Task: estimate the SevenNet-l3i5 (machine-learned potential) result for Co3Ni2Si10 (Immm) (-3% biaxial strain in the (001) plane).
Answer: average volume per atom 12.6 Å3/atom

Q: What does PBEsol give for strontium hafnium zirconium oxide (Sr3HfZrO7) (I4mm, tetragonal)?
A: The E_form is -3.33 eV atom⁻¹.

Q: What does r²SCAN give for zirconium titanium silicide (Zr3Ti5Si8) (Pmm2, orthorhombic) (at 2 gigapascals)?
A: The average volume per atom is 15.8 Å3/atom.

Task: estimate the PBE result for aluminum tantalum niobium oxide (Al2TaNbO8) (Cm, monoclinic) ((010) plane strained biaxially by +2.4%).
Answer: average volume per atom 12.5 Å3/atom

Task: estimate the PBE result for silver indium tin antimonide (Ag4In2SnSb) (Pmm2, orthorhombic) (at 1.5 gigapascals).
Answer: unit-cell parameter a 4.523 Å, lattice constant b 6.069 Å, cell length c 6.453 Å, calculated density 8.453 g/cm³, ⟨d_NN⟩ 2.913 Å and minimum distance from Sn to its nearest neighbors 2.931 Å

Task: estimate the PBEsol result for sodium hafnium chloride (Na2Hf3Cl8) (R3m, rhombohedral) (in the unit cell of Na2Ti3Cl8).
Answer: theoretical lowest direct bandgap 0.390 eV

Q: What does LDA give for LaFe2 intermetallic (Fd-3m, cubic) (ISPIN = 1)?
A: The DOS near E_F (about ±0.2 eV) is 2.604 states/eV per atom.

Task: estimate the PET-OMAD-S (machine-learned potential) result for Rb (Im-3m) (+1% uniaxial strain along [001]).
Answer: strain energy 0.115 meV/atom and uniaxial stress σ (positive in tension) 0.024 GPa

Q: What does PBE give for yttrium scandium indium nitride (Y2ScInN4) (R-3m, rhombohedral) ((10-10) plane strained biaxially by +2%)?
A: The strain perpendicular to the (10-10) plane is -1.145 %.

Q: What does PBEsol+D3 give for Cd5S2Se2Te (I-4m2, tetragonal)?
A: The average volume per atom is 26.7 Å3/atom.

Q: What does PBEsol give for Ti4CN3 (R-3m) (-0.75% biaxial strain in the (0001) plane)?
A: The unit-cell parameter a is 2.967 Å, the cell length c is 29.45 Å, the calculated density is 5.446 g/cm³, the ⟨d_NN⟩ is 2.101 Å, the minimum distance from Ti to its nearest neighbors is 2.096 Å and the longest Ti–X distance (X = first-shell neighbor) is 2.127 Å.

Q: What does r²SCAN give for hafnium zirconium niobium nitride (Hf4ZrNbN6) (P3m1, trigonal)?
A: The E_form is -1.86 eV atom⁻¹.

Q: What does LDA give for a sheet of MoSe2 (-1.2% uniaxial strain in its plane, at right angles to a shortest lattice vector)?
A: The harmonic mean of the directional hole effective masses is 0.650 m₀, the strain energy is 1.651 meV/atom and the uniaxial stress (tension positive) is -1.451 N/m.

Task: estimate the MACE-MPA-0 (machine-learned potential) result for HfVO4 (R-3m) (remark: without LO-TO splitting).
Answer: highest Γ-point phonon frequency 559 cm-1

Q: What does PBEsol give for manganese iron arsenide (MnFeAs) (P4/nmm, tetragonal) ((001) plane strained biaxially by +1%)?
A: The magnetization M is 0.00 μB per atom.

Task: estimate the PBE result for Fe7Pd intermetallic (Cmmm, orthorhombic).
Answer: unit-cell parameter a 2.906 Å, lattice constant b 4.163 Å, cell length c 16.23 Å, calculated density 8.410 g/cm³, ⟨d_NN⟩ 2.460 Å and minimum distance from Pd to its nearest neighbors 2.539 Å

Task: estimate the GFN1-xTB (tight binding) result for a sheet of Mo2SSe3 (+1% uniaxial strain along a shortest lattice vector).
Answer: strain energy 0.740 meV/atom and uniaxial stress (tension positive) 0.723 N/m

Q: What does PBEsol give for a two-dimensional structure of molybdenum oxide (MoO3)?
A: The E_vac − E_VBM is 8.47 eV.

Task: estimate the PBE result for CdI2-type FeI2.
Answer: magnetization M 1.33 μB per atom

Q: What does PBEsol give for NbWCr2N2 (P4mm) (remark: doubtful: it includes the strain energy of another functional's geometry)?
A: The E − E(P4/nmm order, 50% unlike pairs) is -0.944 meV/atom.

Task: estimate the PET-MAD-S 1.6 (machine-learned potential) result for HgZnSe2 (P63mc).
Answer: average volume per atom 26.1 Å3/atom

Q: What does PBEsol give for 24R-CSi ((0001) plane strained biaxially by +1.5%)?
A: The average volume per atom is 10.6 Å3/atom.
As measured, unstrained CSi (24-layer polytype, R3m) has a volume of 10.37 Å³/atom (diffraction).

Q: What does PBEsol give for cadmium magnesium sulfide (CdMgS2) (P3m1, trigonal)?
A: The E_form is -1.02 eV atom⁻¹.

Task: estimate the r²SCAN+D4 result for Bi3SbSe3Te3 (R3m, rhombohedral) (remark: doubtful: it includes the strain energy of another functional's geometry).
Answer: E_form -0.31 eV atom⁻¹